Simulation summary

crystal & space group & system & functional & remark & result & observed \\
\hline
Sr2BiTaO6 & P4/mmm & - & r²SCAN & - & ΔE$_f$ -2.50 eV per atom & - \\
K$_2$PtH$_4$ & I4/mmm, #139 & - & MACE-MPA-0 (machine-learned potential) & - & volume 18.7 Å³/atom & - \\
WPI & P$\bar{6}$m2, #187 & at p = 4 GPa & LDA & - & density of states within about 0.2 eV of the Fermi energy 0.478 states/eV per atom & - \\
LaPb$_2$TaO$_6$ & R$\bar{3}$, #148 & - & GGA-PBE & - & electron band mass 0.46 m0 & - \\
AgInO & P4/mmm, #123 & at p = 2.5 GPa & PET-OMAD-S (machine-learned potential) & doubtful: it relaxed to a cell whose proportions differ from the given one's by over 8% & volume 16.1 Å³/atom & - \\
BaPbS$_2$ & R$\bar{3}$m, #166 & - & PET-OMAD-S (machine-learned potential) & - & volume 28.9 Å³/atom & - \\
ordered Ta$_{0.25}$Nb$_{0.75}$N & C2, #5 & C2 ordered phase, 44% dissimilar pairs & PET-OMat-S (machine-learned potential) & - & ΔE$_f$ -1.16 eV per atom & - \\
Heusler TiRu2Al & Fm-3m & - & GGA-PBE & - & ΔE$_f$ -0.74 eV per atom & - \\
K$_2$AgBi & Cmcm, #63 & uniaxial strain ε = +1.5% along [100] & GGA-PBE & - & electron band mass 0.16 m0 & - \\
SnGeSi$_4$ & P3m1, #156 & - & GFN1-xTB (tight binding) & - & modulus of rigidity (Hill average) 31.65 GPa; Young's modulus (Voigt–Reuss–Hill average) 82.85 GPa; elastic stiffness c11 114.6 GPa; elastic stiffness c12 49.92 GPa; elastic stiffness c13 44.88 GPa; elastic stiffness c33 143.0 GPa & - \\
GeSb$_2$Se$_2$Te$_2$ & I$\bar{4}$m2, #119 & - & r²SCAN & - & ΔE$_f$ -0.03 eV per atom & - \\
omega-phase Ti & - & - & GFN1-xTB (tight binding) & - & volume 18.3 Å³/atom & Ti (P63/mmc): volume = 17.64 Å³/atom (diffraction) \\
alpha-GeTe & - & - & HSE06+SOC & - & calculated direct band gap 0.899 eV & - \\
Ni6BSi2 & P-62m & -0.5% biaxial strain in the (0001) plane & GGA-PBE & - & out-of-plane strain ε$_⊥$ for the (0001) orientation 0.859 % & - \\
In$_8$Te$_2$Se$_5$S & - & ultrathin sheet & LAK & - & electron affinity χ 3.77 eV & - \\
HfSnO$_4$ & Cmmm, #65 & -0.8% isotropic strain within the (010) plane & GGA-PBEsol & without LO-TO splitting & maximum zone-center phonon frequency (no LO-TO splitting) 778 cm⁻¹ & - \\
rock-salt YN & Fm$\bar{3}$m, #225 & - & GGA-PBE & - & isotropic Poisson ratio (VRH) 0.197; longitudinal sound velocity v$_l$ (polycrystalline) 7.436 km s⁻¹; polycrystalline transverse sound velocity 4.568 km s⁻¹; Debye temperature Θ$_D$ from the average sound velocity 612.1 K & - \\
Cd$_2$OS & P3m1, #156 & +2.4% isotropic strain within the (0001) plane & GGA-PBEsol & - & ΔE vs. the undeformed cell 6.672 meV per atom; ⟨σ$_∥$⟩ (tension positive) 2.221 GPa & - \\
ordered Na$_{0.75}$Rb$_{0.25}$F & Cmmm, #65 & - & LDA & - & electron band mass 0.87 m0 & - \\
ordered Mg$_{0.4}$Zn$_{0.6}$O & C2/m, #12 & +4.5% [010]/[100] shear strain & GGA-PBE & - & electron band mass 0.24 m0 & - \\
Si$_3$GeN$_4$SeO & P1, #1 & -0.75% isotropic strain within the (100) plane & PBE+D3(BJ) & doubtful & orientationally averaged effective hole mass (harmonic average) 2.957 m0 & - \\
TiCO$_4$ & P6$_3$mc, #186 & - & SCAN & doubtful: it includes the strain energy of another functional's geometry & ΔE$_f$ -2.15 eV per atom & - \\
NaGe$_5$ & P$\bar{4}$2$_1$m, #113 & - & r²SCAN & - & density of states within about 0.4 eV of the Fermi energy 0.179 states/eV per atom & - \\
CrN & I4/mmm, #139 & uniaxial strain ε = -1% along [001] & SevenNet-l3i5 (machine-learned potential) & - & ΔE vs. the undeformed cell 0.097 meV per atom; uniaxial stress (+ tensile, − compressive) -0.384 GPa & - \\